- rhombohedral ordered BiSbS1.5Te1.5 (R3m), under biaxial strain of +2% in the (001) plane: hybrid DFT (HSE06) (remark: doubtful: the step to a band edge, which was taken from another method's bands, may not hold here) calculated band gap 0.48 eV
- CuI, free-standing 2D crystal: DFT (PBEsol) calculated band gap 2.05 eV
- hexagonal Ga2AlN3 (P6_3mc): RPBE+D3 calculated band gap 2.45 eV [observed: Ga2AlN3 (alloy, P63mc): band gap = 4.09 eV (film, photoluminescence peak)]
- Li12ReMoN8 (P-4m2): DFT (r2SCAN) calculated band gap 0.26 eV
- rhombohedral Al2CS (R3m), under biaxial strain of -3.6% in the (0001) plane, other dimensions fixed: HSE06@PBE calculated band gap 1.52 eV
- HfZr3O8 (Pm), +2.4% biaxial strain in the (001) plane: DFT-LDA calculated band gap 4.18 eV
- trigonal PbSiP2 (P3m1), at a pressure of 2 GPa: hybrid DFT (HSE06) (remark: doubtful: the step to a band edge, which was taken from another method's bands, may not hold here) calculated band gap 0.51 eV
- trigonal ordered MoSe0.75Te1.25 (P3m1): HSE06@PBE calculated band gap 0.91 eV
- rhombohedral Li2NbSbO6 (R3): DFT (r2SCAN) calculated band gap 3.53 eV
- ZnSiN2 (P3m1), at 5 GPa: DFT (PBEsol) calculated band gap 0.85 eV
- ZnAl2O4 spinel (Fd-3m): DFT-LDA calculated band gap 3.78 eV
- TaNbO5 (Pm), +3% uniaxial strain along [001]: HSE06@PBE calculated band gap 3.83 eV
- monoclinic Sr2HfSnN4 (C2/m): DFT (PBEsol) calculated band gap 1.05 eV
- hexagonal GeC (P6_3/mmc): PBEsol+D3(BJ) calculated band gap 0.00 eV
- trigonal ordered InSe0.25S0.75 (P3m1): optB88-vdW calculated band gap 0.64 eV
- PtSSe, free-standing 2D crystal: DFT-LDA calculated band gap 1.49 eV
- trigonal SnPtS4 (P3m1): GW (G₀W₀@LDA) calculated band gap 1.25 eV
- hexagonal MoSSe (P-6m2), +3.6% [1-100]/[11-20] shear strain: DFT-LDA calculated band gap 0.71 eV [observed: MoSSe (Janus 1H monolayer, P3m1): optical gap = 1.75 eV (monolayer, 77 K, photoluminescence)]
- triclinic Hf2ZrSnO8 (P1): HSE06@PBE calculated band gap 5.24 eV
- monoclinic Ga6N5P (Cm): hybrid DFT (HSE06) calculated band gap 0.72 eV
- gamma-Ge3N4 (Fd-3m), under biaxial strain of -0.75% in the (001) plane: DFT (PBEsol) calculated band gap 2.08 eV
- rock-salt ScN (Fm-3m), +3.6% biaxial strain in the (001) plane, other dimensions held: DFT (PBE) calculated band gap 0.00 eV [observed: unstrained ScN (Fm-3m): band gap = 0.9 eV]
- TiMoCSn (Pmm2): DFT (PBE) calculated band gap 0.00 eV
- β-Pt2Si, +1.5% strain applied along the [1-100] axis: DFT (PBEsol) calculated band gap 0.00 eV